First-principles data

compound  space group  system  theory  remark  result  experiment
Na2HgBr2Cl2  Cmmm  -  BEEF-vdW  doubtful: the cell and its end members may not have kept one structure  energy of mixing from Na2HgBr4 and Na2HgCl4 in the Cmmm structure -16.08 meV/atom  -
W5TiAl2  P-4m2, no. 115  -  WC  -  density of states within about 0.2 eV of the Fermi level 0.483 states/eV per atom  -
NiSb2  Fm-3m, no. 225  on the lattice of PtSb2  DFT-PBEsol  -  lowest optical phonon at the zone centre (negative if imaginary) 87.55 cm⁻¹  -
CaZnBr2  R-3m, no. 166  on the lattice of CaHgBr2  DSH  -  calculated band gap 4.0 eV  -
AlGaSb2  R3m  4 + 4 superlattice  DFT-r2SCAN  -  volume 29 Å³ per atom  -
Ca2Na2SeTeF2  P4mm, no. 99  -  SevenNet-0 (machine-learned potential)  -  formation energy -2.2 eV per atom  -
H4SnNI3  R3, no. 146  -  DFT-PBEsol  doubtful: two programs disagree under PBEsol  long-wavelength refractive index (mean over directions) 2.526  -
HfCl2Br2  P2/c, no. 13  -  GAM  doubtful: it includes the strain energy of another functional's geometry  formation energy -1.5 eV per atom  -
Ta4GaSiN2  P-6m2, no. 187  -  PET-OMat-S (machine-learned potential)  -  volume 14 Å³ per atom  -
Al3B2Sb5  R3m, no. 160  -  vdW-DF2  doubtful: it includes the strain energy of another functional's geometry  formation energy 0.2 eV per atom  -
Cu2AgSn2  P-3m1  -  DFT-r2SCAN  doubtful  density of states within about 0.2 eV of the Fermi level 0.375 states/eV per atom  -
Sn2Ge3S2Se3  R3m  -  r²SCAN+rVV10  -  formation energy -0.3 eV per atom  -
zincblende ZnS  -  +1% uniaxial strain along [110]  PET-MAD-S 1.6 (machine-learned potential)  -  volume 20 Å³ per atom  unstrained ZnS (F-43m): volume = 19.84 Å³/atom (diffraction)
Cs2SnBr3ClI2  Fmm2, no. 42  -  r²SCAN+D3(BJ)-ATM+SOC  -  energy of mixing from Cs2SnBr4I2 and Cs2SnCl4I2 in the I4/mmm structure 2.265 meV/atom  -
Ag10PtAu  Fmmm, no. 69  -  DFT-PBEsol  -  formation energy 0.0 eV per atom  -
YZr2Ni2  I4/mmm, no. 139  -  MACE-MPA-0 (machine-learned potential)  doubtful: it relaxed to a cell whose proportions differ from the given one's by over 8%  elastic constant C44 28.50 GPa; Poisson's ratio (Hill average) 0.391; longitudinal speed of sound in a polycrystal 4.365 km/s; transverse speed of sound in a polycrystal 1.847 km/s; elastic Debye temperature 227.9 K  -
α-Si3N4  -  -  DFT-PBEsol  without LO-TO splitting  highest zone-center phonon frequency 1013 cm⁻¹  highest zone-centre phonon = 1034 cm⁻¹ (powder, Raman spectroscopy at room temperature)
In2Ga2AlSb5  I-4m2, no. 119  -  sX-LDA  -  calculated smallest direct gap 0.331 eV  -
NbWAl  Imma, no. 74  -  vdW-DF-cx  without LO-TO splitting  highest zone-center phonon frequency 531 cm⁻¹  -
Ca2Rh6GaSnGe2  P-6m2, no. 187  -  optB88-vdW  -  density of states within about 0.4 eV of the Fermi level 0.499 states/eV per atom  -
LiZrIrPb  F-43m  -  PET-OMat-S (machine-learned potential)  -  formation energy -0.5 eV per atom  -
BiNbO4  C2, no. 5  on the lattice of BiVO4  optB88-vdW  -  calculated smallest direct gap 3.304 eV  BiNbO4 (P-1): optical gap = 3.36 eV (at an unstated temperature, by diffuse reflectance, on a polycrystal)
AuInTe4  C2/m, no. 12  -3% biaxial strain in the (001) plane  DFT-r2SCAN  -  volume 30 Å³ per atom  -
CaSnN2  P4/nmm, no. 129  -  DFT-PBEsol  -  volume 16 Å³ per atom  -
SiSn  P-6m2, no. 187  -0.8% biaxial strain in the (0001) plane  DFT-HSE06  -  strain normal to the (0001) plane 0.262 %  -
CuAgBr2  P-4m2, no. 115  -  DFT-HSE06  -  density 5.088 g/cm³; mean distance to the nearest neighbour 2.549 Å; mean distance from Cu to its 4 nearest neighbours 2.494 Å; mean distance from Ag to its 4 nearest neighbours 2.714 Å  -
Y2Ni2GeSi  P-6m2, no. 187  -  DFT-HSE06  -  lowest optical phonon at the zone centre (negative if imaginary) 79.02 cm⁻¹  -
RuWO5  I4mm, no. 107  -  DFT-HSE06  -  calculated band gap 0.0 eV  -
TiIrCu2  P4/nmm  -  DFT-PBEsol  doubtful: the cell is unstable against strain in DFT  elastic constant C11 194.5 GPa; elastic constant C12 227.1 GPa; elastic constant C13 142.3 GPa; elastic constant C33 301.5 GPa; elastic constant C44 81.67 GPa  -
In2Al5As4P3  R3m, no. 160  -  GFN1-xTB (tight binding)  -  volume 23 Å³ per atom  -
Sn4S6SeTe  R3m, no. 160  -  DFT-r2SCAN  -  volume 25 Å³ per atom  -
RbK2Ag3Sb2  R-3m, no. 166  -  DFT-PBEsol  without LO-TO splitting  highest zone-center phonon frequency 206 cm⁻¹  -